Calculated properties

With DFT-PBE, we obtain for AlCoCu2 (P-3m1) (under uniaxial strain of +1.5% in the [0001] direction, other dimensions fixed) a net magnetization of 0.0 μB/atom.
Calculations on CrTiCN (Cm) (+0.75% biaxial strain in the (001) plane) with r²SCAN+rVV10 yield a net magnetization of 0.0 μB/atom.
With r²SCAN+rVV10, we obtain for Fe2GdSi2 (I4/mmm) (in the unit cell of GdRu2Si2) a net magnetization of 2.2 μB/atom.
With DFT (LDA), we obtain for FeNi (I41/amd) a net magnetization of 1.6 μB/atom. Measurements on Fe0.5Ni0.5 (alloy, Fm-3m) find a saturation moment per atom of 1.65 μB (magnetisation).
With r²SCAN+rVV10, we obtain for PtTe4V (P2/m) ((001) in-plane biaxial strain of -3%) a net magnetization of 0.3 μB/atom.
Calculations on MgMn3Se4 (P-4m2) with DFT-PBEsol yield a net magnetization of 0.0 μB/atom.
With DFT-PBEsol, we obtain for BaMn2O3 (Cmmm) a net magnetization of 1.2 μB/atom.
With rSCAN, we obtain for RuCuCo (P3m1) a net magnetization of 0.0 μB/atom.
With WC, we obtain for MoOS (F-43m) a net magnetization of 0.7 μB/atom.
Calculations on manganese disulfide (Fd-3m) with DFT-PBE yield a net magnetization of 1.0 μB/atom.
Calculations on NbReS2Se2 (P-6m2) with rev-vdW-DF2 yield a net magnetization of 0.0 μB/atom.
With DFT-PBEsol, we obtain for iron(II,III) oxide (Fd-3m) ((110) in-plane biaxial strain of +0.8%) (remark: not the ground state) a net magnetization of 0.9 μB/atom. Measurements on unstrained Fe3O4 (magnetite, Fd-3m) find a saturation moment per atom of 0.586 μB (0 K).
Calculations on CoFe7Ni6 (P4/mmm) (uniaxial strain ∥ [001]: +2.4%) with LDA (VWN) yield a net magnetization of 1.5 μB/atom.
With DFT-r2SCAN, we obtain for MnFePtNi9 (Amm2) a net magnetization of 1.1 μB/atom.
Calculations on PdNi3 (Pmmm) with SCAN yield a net magnetization of 0.7 μB/atom. In the lab, Ni0.75Pd0.25 (alloy, Fm-3m) shows a saturation moment per atom of 0.59 μB.
With PBE+U, we obtain for KNi3O12V4 (R-3) a net magnetization of 0.1 μB/atom.
Calculations on ClMn2Sb (P4mm) with TPSS yield a net magnetization of 0.0 μB/atom.
With DFT (LDA), we obtain for HgMnSeTe (R-3m) a net magnetization of 0.6 μB/atom.
With PBE+U, we obtain for CoVOF5 (P31) a net magnetization of 0.4 μB/atom.
Calculations on F9MnTl5 (Pmc21) with DFT-r2SCAN yield a net magnetization of 0.2 μB/atom.
With DFT (LDA), we obtain for NiAs-type CrTe (P63/mmc) (spins alternating (0001) planes) a net magnetization of 0.0 μB/atom. Experimentally, CrTe (NiAs type, P63/mmc) has a saturation moment per atom of 1.15 μB.
Calculations on C2Cu3Pr (P6/mmm) with DFT-PBE yield a net magnetization of 0.4 μB/atom.
Calculations on FeLiNa3O3 (Cc) with DFT-r2SCAN yield a net magnetization of 0.0 μB/atom.
Calculations on La2RuAlO6 (P4/mmm) (at 3 GPa) with DFT-PBE yield a net magnetization of 0.0 μB/atom.
With PBE+D3(BJ), we obtain for S4SnV (P-3m1) (uniaxial strain ∥ [1-100]: +1%) a net magnetization of 0.2 μB/atom.
Calculations on chromium(II) fluoride (P21/c) (uniaxial strain ∥ [100]: +0.75%) with DFT-r2SCAN yield a net magnetization of 1.3 μB/atom.
Calculations on Fe2MnNi5Pt4 (P4mm) (uniaxial strain ∥ [001]: +1.5%) with DFT-PBEsol yield a net magnetization of 1.2 μB/atom.
Calculations on CoMn (R-3m) with revPBE (remark: doubtful) yield a net magnetization of 0.6 μB/atom.
Calculations on Cr2Ge4O14Sr3 (P1) with DFT-r2SCAN yield a net magnetization of 0.3 μB/atom.
With DFT-r2SCAN, we obtain for CoF10Mg2Sr2 (C2/m) a net magnetization of 0.0 μB/atom.
With DFT-PBE, we obtain for As2Ga2MgMn (Pnma) a net magnetization of 0.0 μB/atom.
With DFT-PBEsol, we obtain for CuFe5Se6 (P-3m1) (-1% uniaxial strain along [11-20]) a net magnetization of 0.4 μB/atom.